Simulation summary

In the lab, Sr2Nb2O7 (Cmc21) shows a volume of 13.58 Å³/atom (diffraction). r2SCAN gives Sr2Nb2O7 in P-1 a volume per atom of 15 A^3/atom.
optB86b-vdW predicts that Hf2CN in R-3m has a formation energy of -1.5 eV atom⁻¹.
Measurements on In2HgSe4 (I-4) find a band gap of 1.58 eV (experimental column of Table 2). HSE06 gives In₂HgSe₄ in I4̄ a calculated smallest direct gap of 1.45 eV.
r2SCANh gives BiBO₃ in P2₁/c an electronic contribution to the dielectric constant of 4.00, a minimum optical phonon frequency at q = 0 of 58 cm-1 and a maximum phonon frequency ω_max at Γ (with NAC) of 1376 cm-1.
r2SCAN gives W₂C in I4/mcm a magnetic moment per atom of 0.0 Bohr magnetons per atom.
In experiments on MgSiN2 (Pna21), the thermal conductivity is 21.9 W/(m K) (ceramic). Boltzmann equation in r2SCAN+rVV10 predicts that orthorhombic MgSiN₂ has a ratio of coherence conductivity κc to total lattice thermal conductivity κL at 300 K (BTE with the r2SCAN functional) of 0.52 %, a max/min LTC anisotropy at 300 K (DFT-r2SCAN + BTE) of 1.15, a lattice thermal conductivity along the least conductive direction at 300 K (dispersion-corrected r2SCAN) of 54.4 W/mK, a ⟨Γ/ω⟩ (phonon BTE, r2SCAN, 300 K) of 0.40 % and an orientation-averaged phonon thermal conductivity at 300 K from r²SCAN Boltzmann transport calculations of 59.59 W/mK.
HSE06, on the structure from r2SCAN+D4, of the electrons alone, at long wavelengths predicts that HgAs₂ in P3̄m1 has a birefringence Δn calculated with HSE06 of 0.503 and a refractive index from the HSE06 hybrid functional of 3.496.
a fit to the RPA's screening (on r2SCAN's bands) gives Mg4ZnSe5 in R3m a screening parameter μ of 1.15 Å⁻¹.